Computed values

At the B3LYP level, tetragonal yttrium oxide fluoride (space group #129) shows a calculated E_g of 6.87 eV. In the lab, YOF (R-3m) shows a band gap of 7.2 eV (powder).

According to MACE-MPA-0 (machine-learned potential), Co₂PdPt₅ (space group #139) (uniaxially strained by +2.4% along [001], zero transverse strain) (remark: without LO-TO splitting) has a highest optical phonon frequency at Γ of 210 1/cm.